Calculated properties

PBE+D3(BJ) predicts that a sheet of InGaSe2 (Cm) (2 layers) (remark: doubtful) has an electron affinity of 4.42 eV.
LDA predicts that a nanosheet of AgP₂BiSe₆ (R3̄, No. 148) (1 layer) (remark: doubtful) has an electron affinity of 4.53 eV.
GGA-PBEsol predicts that a (112̄0) slab of MgZn₂S₂Se (P3m1, No. 156) (5.9 Å film) has an electron affinity of 3.43 eV.
GGA-PBE gives a (112̄0) slab of Al₂AsSb (R3m, No. 160) (12.7 Å film) an electron affinity of 4.20 eV.
LDA gives a (0 1 0) slab of YScN₂ (C2/m, No. 12) (6.6 Å film) an electron affinity of 2.14 eV.
PBE0@PBE predicts that the (001) surface of TlCl (Fm-3m) (6.5 Å film) has an electron affinity of 1.67 eV.
GGA-PBEsol predicts that a (0 0 1) slab of monoclinic ZnWO₄ (7.5 Å film) has an electron affinity of 4.70 eV.
r²SCAN predicts that the (010) surface of Bi2Sb2S3Te3 (Cm) (6.2 Å film) (remark: doubtful: the cell's symmetry or starting geometry may have kept it from a lower structure) has an electron affinity of 4.57 eV.
PBE0@PBE predicts that a (1 1 0) slab of tetragonal AgGaS₂ (6.0 Å film) has an electron affinity of 3.38 eV.
PBE+rVV10L predicts that a nanosheet of MoSeTe (R3m, No. 160) (2 layers) (remark: doubtful) has an electron affinity of 4.63 eV.
BLYP predicts that a (0 0 1) slab of NaCl-type SnSe (15.0 Å film) has an electron affinity of 3.54 eV. Experiment gives SnSe (orthorhombic (GeS-type, Pnma)) an electron affinity of 4.03 eV ((100) face, photoemission plus optical absorption).
LDA predicts that the (11-20) surface of MgZnO2 (R-3m) (4.6 Å film) has an electron affinity of 4.24 eV.